Calculated properties

| Compound | Symmetry | Case | Theory | Volume per atom [A^3/atom] | experiment |
|---|---|---|---|---|---|
| EuMg2Sb2 | P-3m1, #164 | at p = 6 GPa | DFT (PBE) | 26 | EuMg2Sb2 (P-3m1) at ambient pressure: volume 29.49 Å³/atom (diffraction) |
| L10 CoNi | P4/mmm | - | DFT (PBEsol) | 10 | - |
| WNbS4 | P-6m2 | - | PBE+D3(BJ) | 18 | - |
| ZrTaSi2 | Pmmm, #47 | - | DFT (PBEsol) | 16 | - |
| sillimanite (Al2SiO5) | - | biaxially strained by -0.8% in the (100) plane | DFT (PBEsol) | 10 | unstrained Al2SiO5 (Pnma): volume 10.35 Å³/atom (diffraction) |
| TaTi2VSi4 | Pmmm | - | PET-OMat-S (machine-learned potential) | 15 | - |
| Ru2RhCo | Pmm2, #25 | biaxially strained by +1% in the (001) plane | DFT (PBEsol) | 13 | - |
| SrMg2Bi2 | P-3m1, #164 | - | DFT (PBE) | 33 | - |